- tetragonal AgTi$_2$ (space group I4/mmm, no. 139), under biaxial strain of -1.5% in the (001) plane: DFT (r2SCAN) bulk resistivity × MFP, basal plane 15.65 10⁻¹⁶ Ω m², ρλ product along [001] 10.61 10⁻¹⁶ Ω m², energy relative to the unstrained structure 2.751 meV per atom, mean in-plane stress σ$_∥$ (positive = tensile) -1.269 GPa
- D022 Al$_3$V, ε_[110] = -0.8%, uniaxial: MACE-MPA-0 (machine-learned potential) (remark: without LO-TO splitting) maximum zone-center phonon frequency (no LO-TO splitting) 343 1/cm
- cubic In$_3$Al (space group Pm-3m, no. 221): DFT-PBEsol atomic volume 23.5 Å3/atom
- Zn3CdSe4 (space group Cm): PET-OMAD-S (machine-learned potential) shear modulus (VRH average) 22.88 GPa, Hill-averaged Young's modulus 60.71 GPa, highest Γ-point phonon frequency of the simulation cell 214.2 1/cm, mixing energy relative to CdSe and ZnSe in the P63mc structure 14.84 meV per atom, Poisson's ratio ν$_H$ in the Hill approximation 0.327, longitudinal sound velocity v$_l$ (polycrystalline) 4.039 km s⁻¹
- SbCuS2 (space group P3m1): DFT-PBE CBM effective mass 0.20 mₑ
- hexagonal MoWN$_2$ (space group P-6m2, no. 187): DFT-PBE E$_f$ -0.23 eV atom⁻¹
- zircon-type YAsO$_4$ (space group I4$_1$/amd, no. 141): DFT-PBEsol bulk modulus K 137 GPa [experiment: bulk modulus = 142 GPa (zircon, powder, 300 K, high-pressure XRD)]
- rock-salt HfC (space group Fm-3m), +1.5% uniaxial strain along [001]: PET-OMAD-S (machine-learned potential) atomic volume 12.4 Å3/atom